Simulation summary

With r²SCAN+rVV10, we obtain for RbBF4 in I41/amd a static dielectric constant of 3.6.
With Boltzmann equation in PET-MAD, on a structure that the potential relaxed and DFT didn't, we obtain for orthorhombic TlCuHfSe3 (thallium copper hafnium selenide) in Cmcm, No. 63 (temperature: 300) a mean lattice thermal conductivity at 300 K by the Boltzmann equation in a learned potential of 0.87 W/(m K), a lattice thermal conductivity in its best direction at 300 K by the Boltzmann equation in a learned potential of 1.27 W/(m K), a lattice thermal conductivity in its worst direction at 300 K by the Boltzmann equation in a learned potential of 0.25 W/(m K), a ratio of the best direction's lattice thermal conductivity to the worst's at 300 K by the Boltzmann equation in a learned potential of 5.13, a mean lattice thermal conductivity with one isotope of each element at 300 K by the Boltzmann equation in a learned potential of 0.88 W/(m K) and a mean width of the phonons, as a share of their frequency, at 300 K by the Boltzmann equation in a learned potential of 5.3 %.
Calculations on 4H-Br2Cd with r²SCAN+rVV10 with independent particles and HSE06's gap, at 589 nm yield a birefringence at 589 nm, if that lies below the direct gap of 0.031 and a refractive index at 589 nm, if that lies below the direct gap of 2.05.
Calculations on orthorhombic UFeB2 (uranium iron boride) in Pnma, No. 62 with r²SCAN yield a volume of 11.2 Å³ per atom.
Calculations on monoclinic Dy5S6 (dysprosium sulfide) in C2/m, No. 12 with r²SCAN (remark: 4f moments left out) yield a magnetic moment of 0.00 μB per atom.
Calculations on orthorhombic AsNaSnTe in Pca21, No. 29 with r²SCAN yield a density of 4.39 g/cm³ and a cohesive energy of 2.85 eV/atom.
Calculations on cubic NaCaP (sodium calcium phosphide) in F-43m, No. 216 with HSE yield a calculated least direct gap of 2.76 eV.
Calculations on tetragonal Ti-Pd-Al compound Ti2Pd2Al in I4/mmm, No. 139 with linear response in PBEsol yield an electron-phonon coupling λ of 0.40.
Calculations on cubic Li-Ir-Al compound Li2IrAl in F-43m, No. 216 with phonons alone in PBEsol, at 300 K yield a mean free path of electrons at 300 K of 17.2 nm.
With r²SCAN, we obtain for trigonal BaCa2Sb2 (barium calcium antimonide) in P-3m1, No. 164 a formation energy of -1.30 eV per atom.
Calculations on orthorhombic N2SnZn in Pna21, No. 33 with r²SCAN+rVV10 yield a magnetic moment of 0.00 μB per atom.
Calculations on ThTc3C in Pm-3m (wavelength: 633, thickness: 10) with PBEsol, for the best-conducting or the mean polarisation yield an energy of the lowest plasmon for the best-conducting or the mean polarisation of 12.64 eV.
With r²SCAN, we obtain for orthorhombic Cs2CdZrSe4 (cesium cadmium zirconium selenide) in Fddd, No. 70 a calculated band gap of 2.94 eV.
Calculations on orthorhombic AcBiBr (actinium bismuth bromide) in Cmcm, No. 63 (wavelength: 633, thickness: 10) with r²SCAN, from the optical spectrum yield a plasma energy of the free electrons of 3.40 eV.
Calculations on trigonal Cl2I4MgZr2 in P-3m1, No. 164 with r²SCAN+rVV10 yield a density of 5.16 g/cm³, an energy above competing phases of 24 meV/atom and a cohesive energy of 3.89 eV/atom.
Calculations on monoclinic Ag4BrCuI4 in P21, No. 4 with DD-r²SCANH with spin-orbit coupling yield a calculated band gap of 2.83 eV.
Calculations on monoclinic CuScSeTe in P21/m, No. 11 with r²SCAN yield an electronic permittivity by r2SCAN of 10.72.
Calculations on BaPd3Tl2 in P6mm with r²SCAN yield a volume of 22.8 Å³ per atom.
With HSE, we obtain for Cs2GaIBr6 in C2/c a calculated least direct gap of 3.61 eV.
Calculations on cubic KF7 (potassium fluoride) in I-43m, No. 217 with HSE yield a calculated least direct gap of 4.29 eV.
With a learned potential, Reuss's bound at 300 K, on a structure that the potential relaxed and DFT didn't, we obtain for RuRh3As12 in R-3 a Reuss bulk modulus at 300 K by a learned potential of 134 GPa.
Calculations on BaSn2S5 in Pccn with HSE yield a calculated band gap of 2.50 eV. As measured, BaSn2S5 (orthorhombic) has a band gap of 2.35 eV (single crystal, approximate value).
Calculations on monoclinic B2O6W in C2/c, No. 15 with r²SCAN yield a density of 4.50 g/cm³, an energy above competing phases of 41 meV/atom and a cohesive energy of 6.55 eV/atom.
Calculations on monoclinic ClCuSTe in P21/c, No. 14 with HSE yield a calculated band gap of 2.03 eV.
Calculations on orthorhombic BaSrNb2O7 (barium strontium niobium oxide) in Cmc21, No. 36 with r²SCAN yield a calculated band gap of 3.14 eV.
With phonons alone in PBEsol, at 300 K, we obtain for Yb2CdPb in P4/mmm a mean free path of electrons at 300 K of 10.8 nm.
Calculations on PbTe in P63/mmc (temperature: 600, bands: hse06) with Boltzmann transport with scattering in proportion to the density of states (r²SCAN's bands fitted to HSE06's, with spin-orbit coupling) yield a Seebeck coefficient without doping at 600 K, with scattering in proportion to the density of states of -2 μV/K.
Calculations on Be in P6/mmm with r²SCAN yield a volume of 8.1 Å³ per atom. Experimentally, Be (P63/mmc) has a volume of 8.11 Å³/atom (diffraction).
Calculations on orthorhombic GePdS in Pca21, No. 29 with r²SCAN+rVV10 (remark: without LO-TO splitting) yield a highest zone-center phonon of 357 cm⁻¹.
With HSE, we obtain for cubic CaIrInH6 (calcium iridium indium hydride) in F-43m, No. 216 a calculated band gap of 1.07 eV.
With r²SCAN, we obtain for ScOI in Pmmn a formation energy of -2.79 eV per atom.
With r²SCAN+rVV10, we obtain for orthorhombic Cs2GeO3 in Cmcm, No. 63 a lowest optical vibration at Γ of 60 cm⁻¹ and a highest vibration at Γ, with the longitudinal shift of 850 cm⁻¹.